First-principles data

formula & symmetry & theory & result & measured \\
\hline
MgCdS₂ (magnesium cadmium sulfide) & Pmc2₁ & r²SCANh & theoretical E_gap 3.35 eV & - \\
PuNi3-type YNi₃ & - & PBE & B0 133 GPa & - \\
Sr2CdUO6 & P21/c & r²SCAN+U & formation energy per atom -2.97 eV/atom & - \\
LuYH₃ (lutetium yttrium hydride) & Fd3̄m & r2SCAN & V/N 13.2 Å³ per atom & - \\
MgSn3Br8 & R-3m & r²SCAN+rVV10 & crystal density 4.45 g/cm³; E_hull (compound itself excluded from the hull) 65 meV per atom; atomization energy per atom 2.99 eV/atom & - \\
NaFeO2 & Pna21 & r²SCAN+rVV10 & maximum magnetic moment on an individual atom 3.52 μB; spontaneous magnetization 0.00 T; energy advantage of parallel spin alignment over the best alternative arrangement -414 meV per magnetic atom & ordered moment 4.2 μB (β, for Fe, 290 K); NaFeO2 (R-3m): saturation moment per atom 1.25 μB (in a saturating field, pulsed-field magnetization to 25 T) \\
CsFePdF₆ (cesium iron palladium fluoride) & Pmmm & r²SCAN+U & maximum magnetic moment on an individual atom 4.02 μB; spontaneous magnetization 0.00 T; energy advantage of parallel spin alignment over the best alternative arrangement -83 meV per magnetic atom & - \\
Cs₂CuO₂ (cesium copper oxide) & Immm & r2SCAN & total magnetic moment per atom 0.00 Bohr magnetons per atom & - \\
Lu₂Hf₅O₁₃ (lutetium hafnium oxide) & P1 & r²SCANh & formation energy per atom -3.85 eV/atom & - \\
Co₂OCl₂ & Fddd & r2SCAN & maximum magnetic moment on an individual atom 2.40 μB; spontaneous magnetization 0.00 T; energy advantage of parallel spin alignment over the best alternative arrangement -94 meV per magnetic atom & - \\
ZrNCl & R-3m & HSE06 & theoretical lowest direct bandgap 3.17 eV & smallest direct gap 3.4 eV (at an unstated temperature, by optical absorption) \\
CsSrSF & P4/nmm & r2SCAN & total magnetic moment per atom 0.00 Bohr magnetons per atom & - \\
LaFe4P2 & P42/mnm & r2SCAN & total magnetic moment per atom 1.51 Bohr magnetons per atom & - \\
Li₄Ba₃Sb₄ (lithium barium antimonide) & Immm & HSE06 & theoretical E_gap 0.06 eV & - \\
RbNaNi₂F₆ (rubidium sodium nickel fluoride) & R32 & r²SCAN+rVV10 & crystal density 4.52 g/cm³; E_hull (compound itself excluded from the hull) 39 meV per atom; atomization energy per atom 4.30 eV/atom & - \\
Cs₂RbCaCl₅ (cesium rubidium calcium chloride) & I4/mcm & r²SCAN+rVV10 & crystal density 3.02 g/cm³; E_hull (compound itself excluded from the hull) 123 meV per atom; atomization energy per atom 3.64 eV/atom & - \\